Simulation summary

Calculations on TiMo₂ReSe₈ in P-6m2 with r2SCAN (remark: doubtful: it includes the strain energy of another functional's geometry) yield a ΔH<sub>f</sub> of -0.69 eV/atom.
Calculations on WP2 in C2/m (-1% biaxial strain in the (100) plane) with PET-OMat-S (machine-learned potential) yield a cell volume per atom of 14.7 Å³/atom. Experimentally, unstrained WP2 (C2/m) has a volume of 14.60 Å³/atom (diffraction).
Calculations on 2H-silicon carbide in P6<sub>3</sub>mc ((11-20) plane strained biaxially by +1%) with MEAM (force field) (remark: without LO-TO splitting) yield a highest-frequency Γ mode without LO–TO splitting of 1221 cm-1. Measurements on unstrained SiC (3C (zinc blende), F-43m) find a highest zone-centre phonon of 797.5 cm⁻¹ (292 K, FTIR reflectance).
Calculations on Si<sub>6</sub>C<sub>5</sub>Ge in P3m1 with PET-MAD-S 1.6 (machine-learned potential) (remark: doubtful: it includes the strain energy of another functional's geometry) yield a ΔH<sub>f</sub> of -0.08 eV/atom.